DFT results

| Compound | Space group | Case | observed | Theory | Result |
|---|---|---|---|---|---|
| SnZnS2 | - | Zn-site Cu (Cu_Zn) in a sheet, 1/8 substitution | - | HSE | lattice parameter a 3.825 Å; b lattice parameter 10.31 Å; thickness excluding van der Waals radii 3.146 Å; average distance from the impurity site to the 4 nearest atoms 2.401 Å; ΔA_atom/A_atom -0.216 % |
| Sr3MgAg8 | Cm | - | - | r²SCAN | lattice parameter a 9.990 Å; b lattice parameter 5.767 Å; lattice parameter c 10.08 Å |
| Hg2Zn3S4Se | Cm | - | - | HSE | lattice parameter a 13.28 Å; b lattice parameter 3.996 Å; lattice parameter c 9.848 Å; crystal density 5.864 g/cm³; mean NN distance 2.398 Å; β (conventional cell) 119.3 degrees |
| In3Al2P2As3 | Imm2 | - | - | r²SCAN | lattice parameter a 4.130 Å; b lattice parameter 4.140 Å; lattice parameter c 29.30 Å |
| titanium(IV) oxide-II | - | Ti-site Fe (Fe_Ti), 1/8 substitution | - | r²SCAN | lattice parameter a 4.537 Å; b lattice parameter 5.515 Å; lattice parameter c 4.870 Å; average distance from the impurity site to the 6 nearest atoms 1.938 Å; ΔV/V (per-atom volumes) -0.644 % |
| La3IrO7 | Cmcm | Rh substituting for Ir, 1 in 4 | - | r²SCAN | lattice parameter a 11.24 Å; b lattice parameter 7.442 Å; lattice parameter c 7.622 Å; average distance from the impurity site to the 6 nearest atoms 2.024 Å; ΔV/V (per-atom volumes) -0.129 % |
| ZrSnS2Se2 | C2/m | - | - | r2SCAN+D3(BJ) | lattice parameter a 25.03 Å; b lattice parameter 3.728 Å; lattice parameter c 6.560 Å |
| MgYAu2 | P4/mmm | - | - | r²SCAN | lattice parameter a 3.427 Å; lattice parameter c 6.915 Å; crystal density 10.37 g/cm³; mean NN distance 2.937 Å; minimum atomic pair distance r_min 2.894 Å |
| 6R-TaSe2 | R3m | I substituting for Se (site 3 of 4), 1 in 16 | - | r2SCAN+D3(BJ) | lattice parameter a 3.479 Å; lattice parameter c 38.48 Å; average distance from the impurity site to the 3 nearest atoms 2.858 Å; ΔV/V (per-atom volumes) 2.432 % |
| ZrAg2In | Fm-3m | - | - | r²SCAN | lattice parameter a 6.758 Å |
| Tl5Te3 | I4/mcm | - | a = 8.92, c = 12.61 Å (tetragonal) | r²SCAN | lattice parameter a 9.040 Å; lattice parameter c 12.88 Å |
| YRhBi2 | C2/m | - | - | GGA-PBEsol | lattice parameter a 6.380 Å; b lattice parameter 6.380 Å; lattice parameter c 9.950 Å; crystal density 10.55 g/cm³; mean NN distance 2.945 Å; β (conventional cell) 108.6 degrees |
| TiWCN | P3 | - | - | r²SCAN | lattice parameter a 5.133 Å; lattice parameter c 5.686 Å |
| K3Cu3As2 | R-3m | - | - | r²SCAN | lattice parameter a 5.742 Å; lattice parameter c 20.53 Å |
| 4Hb-tantalum disulphide | P63/mmc | Ta-site Au (Au_Ta) (site 1 of 2), 1/12 substitution | - | r2SCAN+D3(BJ) | lattice parameter a 3.361 Å; lattice parameter c 23.79 Å; average distance from the impurity site to the 6 nearest atoms 2.582 Å; ΔV/V (per-atom volumes) 1.621 % |
| Pt5Se8Te2 | P3m1 | Se-site Sb (Sb_Se) (site 5 of 8), 1/24 substitution | - | r2SCAN+D3(BJ) | lattice parameter a 3.815 Å; lattice parameter c 25.64 Å; average distance from the impurity site to the 3 nearest atoms 2.640 Å; ΔV/V (per-atom volumes) -0.331 % |
| CoAl2 | P4/mmm | Al-site Cd (Cd_Al), 1/16 substitution | - | r²SCAN | lattice parameter a 4.112 Å; lattice parameter c 2.641 Å; average distance from the impurity site to the 10 nearest atoms 2.723 Å; ΔV/V (per-atom volumes) 1.759 % |
| MgCu2SiS4 | Pmn21 | Pt substituting for Cu, 12.5% Pt | - | r²SCAN | lattice parameter a 7.496 Å; b lattice parameter 6.483 Å; lattice parameter c 6.189 Å; average distance from the impurity site to the 4 nearest atoms 2.493 Å; ΔV/V (per-atom volumes) 0.842 % |
| delafossite ScCuO2 | R-3m | As substituting for Cu, 1 in 7 | - | HSE | lattice parameter a 3.209 Å; lattice parameter c 17.34 Å; average distance from the impurity site to the 2 nearest atoms 2.033 Å; ΔV/V (per-atom volumes) 0.782 % |
| PbMn2Br6 | - | Br-site I (I_Br) (next to 3 Mn) in a sheet, 1/18 substitution | - | r²SCAN | lattice parameter a 4.020 Å; b lattice parameter 21.51 Å; thickness excluding van der Waals radii 3.483 Å; average distance from the impurity site to the 3 nearest atoms 2.902 Å; ΔA_atom/A_atom 0.841 % |
| 4H-SnS2 | P63mc | - | a = 3.65, c = 11.8 Å (berndtite-4H) | r2SCAN+D3(BJ) | lattice parameter a 3.659 Å; lattice parameter c 11.92 Å |
| Zr3RuRh2 | P4/mmm | - | - | r²SCAN | lattice parameter a 3.254 Å; lattice parameter c 9.932 Å |
| Ca3Au2Ga7 | C2/m | - | - | GGA-PBEsol | lattice parameter a 9.592 Å; b lattice parameter 5.536 Å; lattice parameter c 9.293 Å |
| CuInSn | F-43m | - | - | r²SCAN | lattice parameter a 6.349 Å |
| Ti3Mo2Zn | - | (101) thin film, around 9 Å thick, {310} surface in the parent cubic setting | - | GGA-PBEsol | lattice parameter a 3.181 Å; b lattice parameter 9.628 Å; mean NN distance 2.574 Å; thickness excluding van der Waals radii 7.554 Å |
| Ag5In3 | P3m1 | Ag-site Pt (Pt_Ag) (site 3 of 5), 1/20 substitution | - | r²SCAN | lattice parameter a 3.104 Å; lattice parameter c 19.14 Å; average distance from the impurity site to the 12 nearest atoms 2.956 Å; ΔV/V (per-atom volumes) -0.422 % |
| SrSnF6 | R-3 | Sn-site Ga (Ga_Sn), 1/4 substitution | - | r²SCAN | lattice parameter a 6.071 Å; lattice parameter c 15.10 Å; average distance from the impurity site to the 6 nearest atoms 1.885 Å; ΔV/V (per-atom volumes) -3.286 % |
| RuP3 | P-1 | - | - | r²SCAN | lattice parameter a 5.895 Å; b lattice parameter 5.952 Å; lattice parameter c 8.117 Å; crystal density 5.263 g/cm³; mean NN distance 2.228 Å; minimum atomic pair distance r_min 2.185 Å |
| calcite-type FeBO3 | R-3c | - | a = 4.626, c = 14.496 Å (calcite structure) | GGA-PBEsol | lattice parameter a 4.615 Å; lattice parameter c 14.36 Å |
| double perovskite Ba2CoMoO6 | - | - | a = 8.088 Å (295 K, powder X-ray diffraction) | r²SCAN | lattice parameter a 8.057 Å |
| LaCu6Si2 | P4/mmm | Si-site Sb (Sb_Si), Sb doping level: 25% | - | r²SCAN | lattice parameter a 4.190 Å; lattice parameter c 7.834 Å; average distance from the impurity site to the 6 nearest atoms 2.624 Å; ΔV/V (per-atom volumes) 4.613 % |
| Ba6S5Te | C2/m | - | - | HSE | lattice parameter a 7.990 Å; b lattice parameter 13.83 Å; lattice parameter c 7.979 Å |